We ran DFT (PBEsol) on CuPSe [Pnma] and found that its volume is 18.9 Å³ per atom. When RhPt [P4/mmm] is calculated with DFT (PBEsol), the volume is 14.3 Å³ per atom. When Ba₂ZrTiN₄ [P4mm] is calculated with DFT-LDA, the volume is 16.3 Å³ per atom. We ran MACE-MPA-0 (machine-learned potential) on In4Pd4BiSb3 [P-43m] and found that its volume is 23.8 Å³ per atom. We ran DFT (r2SCAN) on W₃NbSi₂C₆ [P3m1] and found that its volume is 12.2 Å³ per atom. We ran DFT (r2SCAN) on KSrSb [F-43m] and found that its volume is 42.9 Å³ per atom. When ordered Mg₀.₅Zn₀.₅O [I4₁/amd] is calculated with rigid-ion Morse (force field), the volume is 9.3 Å³ per atom. Measurements on WIr (Pmma) find a volume of 14.78 Å³/atom (diffraction). When B19 WIr is calculated with r2SCAN+D3(BJ), the volume is 14.7 Å³ per atom. When Ca3NSb (Pm-3m) at ambient pressure is measured, the volume is 22.87 Å³/atom (diffraction). We ran PET-OMAD-S+D3(BJ) (machine-learned potential) on antiperovskite Ca₃NSb (under an applied pressure of 1.5 GPa) and found that its volume is 20.7 Å³ per atom. When MgCdIn [F4̄3m] is calculated with rMS-RPBEl, the volume is 25.4 Å³ per atom. As measured, Se (P21/c) has a volume of 30.28 Å³/atom (diffraction). When Se [I4/mmm] is calculated with rev-vdW-DF2 (remark: doubtful), the volume is 25.4 Å³ per atom. We ran PET-MAD-S 1.6+D3(BJ) (machine-learned potential) on CsRbH₄N₂ [Pm] (-3% (001) biaxial strain) and found that its volume is 15.3 Å³ per atom. We ran DFT-LDA on Sr₂Si₃Al [P6̄m2] and found that its volume is 22.5 Å³ per atom. When Cd₆ZnSe₇ [R3m] is calculated with Stillinger-Weber (force field), the volume is 26.9 Å³ per atom. When Ca₄Au [Pm3̄m] is calculated with hybrid DFT (HSE06), the volume is 39.9 Å³ per atom. When CsAu₃Te₂ [P3̄m1] is calculated with hybrid DFT (HSE06), the volume is 38.6 Å³ per atom. We ran DFT (r2SCAN) on LaNi3Cu2 [P6/mmm] and found that its volume is 14.4 Å³ per atom. Measurements on unstrained TiPdGe (P-62m) find a volume of 15.52 Å³/atom (293 K, diffraction). When TiPdGe [P-62m] (+3.6% biaxial strain in the (0001) plane) is calculated with DFT-LDA, the volume is 15.2 Å³ per atom. When LuZrPSe [R3m] is calculated with DFT (r2SCAN), the volume is 20.6 Å³ per atom. We ran DFT (PBEsol) on AgHg2BSe4 [I-4] (-0.8% biaxial strain in the (001) plane) and found that its volume is 23.4 Å³ per atom. We ran r2SCAN+SOC on SrHgSn [P6₃mc] (uniaxial [0001] strain of +2%) and found that its volume is 29.5 Å³ per atom. When Li3AsSe3S [Cm] is calculated with rev-vdW-DF2, the volume is 23.2 Å³ per atom. When CoPdGe₄ [R3̄m] (-2% (0001) biaxial strain) is calculated with DFT (PBEsol), the volume is 16.0 Å³ per atom. Measurements on Hf2Ni (I4/mcm) find a volume of 17.95 Å³/atom (diffraction). When Hf₂Ni [I4/mcm] is calculated with SCAN+rVV10, the volume is 17.0 Å³ per atom.